Al<sub>4</sub>BaSe<sub>7</sub> in Pc
functional: revTPSS
atomic volume: 26 Å^3/atom
experiment: volume 25.32 Å³/atom (93 K, diffraction)

C14 ScMn2 in P63/mmc
functional: HSE06+D3
m<sub>spin</sub>(Mn): 4.06 Bohr magnetons

ordered chalcopyrite SnZnP<sub>2</sub>
functional: BEEF-vdW
elastic constant C<sub>33</sub>: 98.6 GPa
elastic constant C<sub>44</sub>: 50.2 GPa
elastic constant C<sub>66</sub>: 49.8 GPa

MoSi2-type CuHf<sub>2</sub> in I4/mmm
functional: DFT-PBE
unit cell dimension a: 3.181 Å
c-axis lattice parameter: 11.192 Å
experiment: a = 3.17, c = 11.133 Å (X-ray powder diffraction)

Tl6SeI4 in P4/mnc
functional: DFT (LDA)
atomic volume: 33 Å^3/atom
experiment: volume 37.04 Å³/atom (diffraction)

SnIrZr in P-62c
functional: DFT (LDA)
unit cell dimension a: 7.266 Å
c-axis lattice parameter: 7.247 Å
experiment: a = 7.321, c = 7.322 Å (single crystal, single-crystal X-ray diffraction)

KSb in P2<sub>1</sub>/c
functional: HSEsol
computed E<sub>gap</sub>: 1.2 eV
experiment: band gap 0.9 eV

KAl3(SO4)2(OH)6 in R-3m
functional: r2SCAN+D3
unit cell dimension a: 6.972 Å
c-axis lattice parameter: 17.015 Å
experiment: a = 6.96, c = 17.41 Å (alunite)

Ti<sub>2</sub>LiO<sub>4</sub> spinel
functional: DFT (LDA)
P-wave velocity: 7.91 km/s
transverse sound velocity v<sub>t</sub>: 4.31 km/s
Θ<sub>D</sub>: 659 K
experiment: Debye temperature 700 K (normal spinel, ceramic, 0 K, calorimetric, heat-pulse calorimetry)

orthorhombic ScLaO<sub>3</sub>
functional: B3LYP
computed E<sub>gap</sub>: 6.1 eV
experiment: band gap 6.0 eV (onset of optical conductivity)

2D layered perovskite Cs<sub>3</sub>Sb<sub>2</sub>I<sub>9</sub>
functional: vdW-DF-cx
ΔE<sub>f</sub>: -0.9 eV per atom

matlockite-type SrClF in P4/nmm
functional: revPBE+D3
atomic volume: 20 Å^3/atom
experiment: volume 19.74 Å³/atom (diffraction)